We ran r2SCAN+rVV10 on LiNbCl6 in R-3 and found that its average volume per atom is 22.9 A^3/atom. We ran r2SCAN on KSiBO4 in P31c and found that its average volume per atom is 11.6 A^3/atom. We ran r2SCAN on Co5Ni6Ir in Immm and found that its average volume per atom is 11.0 A^3/atom. We ran r2SCAN+rVV10 on C7H6Cl2OS in P212121 and found that its average volume per atom is 12.3 A^3/atom. When TiNbIrPt in Pmmm is calculated with r2SCAN, the average volume per atom is 15.5 A^3/atom. When K3Cr2Cl9 in P63/m is calculated with r2SCAN+U+rVV10, the average volume per atom is 24.7 A^3/atom. We ran r2SCAN on CeRuH5 in Immm and found that its average volume per atom is 9.1 A^3/atom. We ran r2SCAN on Cs3NaTl2F9 in P-3m1 and found that its average volume per atom is 19.0 A^3/atom. We ran r2SCAN on NdFeSi2 in Cmcm and found that its average volume per atom is 17.7 A^3/atom. In experiments on it, the volume is 17.18 Å³/atom (diffraction). We ran r2SCAN on Zr3Fe8Co in R3m and found that its average volume per atom is 14.1 A^3/atom. We ran r2SCAN+rVV10 on C30H32N6NiO4P2S4 in P-1 and found that its average volume per atom is 10.7 A^3/atom. When Ni2RuZn in P4/mmm is calculated with r2SCAN, the average volume per atom is 11.9 A^3/atom. We ran r2SCAN on Ca2AgGe3 in Fmmm and found that its average volume per atom is 22.8 A^3/atom. We ran r2SCAN+rVV10 on Tl2Ca(CO3)2 in R-3m and found that its average volume per atom is 14.5 A^3/atom. When YMgSi in Pnma is calculated with r2SCAN, the average volume per atom is 21.6 A^3/atom. We ran r2SCAN on Sr3Ga2N4 in C2/c and found that its average volume per atom is 15.7 A^3/atom.